Simulation summary

1. tetragonal La1 Sm1 (space group P4/mmm): SevenNet-0 (machine-learned potential) formation energy from the elements 0.01 eV/atom
2. Ru2CoNiAl4 (space group R-3m): DFT-LDA formation energy from the elements -0.71 eV/atom
3. rhombohedral Al9 Lu1 Ni3 (space group R32): DFT (PBE) formation energy from the elements -0.51 eV/atom
4. tetragonal Pb3 S1 Se1 Te1 (space group I4mm): RPBE formation energy from the elements -0.55 eV/atom
5. monoclinic Al1 N3 Sc1 Y1 (space group C2/c): PW91 (remark: doubtful: it includes the strain energy of another functional's geometry) formation energy from the elements -1.72 eV/atom
6. hexagonal Cu1 Ti1 (space group P-6m2): vdW-DF-cx formation energy from the elements 0.10 eV/atom; vs experimental value: Cu1 Ti1 (P4/nmm): formation enthalpy -19.2 kJ/mol (powder, high-temperature calorimetry)
7. rhombohedral B1 In4 Sb5 (space group R3m): PET-OMat-S (machine-learned potential) formation energy from the elements 0.16 eV/atom
8. trigonal Au1 Cu5 I6 (space group P3m1): DFT (PBEsol) formation energy from the elements -0.23 eV/atom
9. WMoSe2Te2 (space group P-6m2): rev-vdW-DF2 formation energy from the elements -0.37 eV/atom
10. MnFe3 (space group C2/m): r2SCAN meta-GGA formation energy from the elements 0.69 eV/atom
11. cubic Al1 Cu1 Pt1 (space group F-43m): DFT (PBE) formation energy from the elements -0.44 eV/atom
12. HfZrV2Si4 (space group Pmm2): DFT (PBEsol) formation energy from the elements -0.51 eV/atom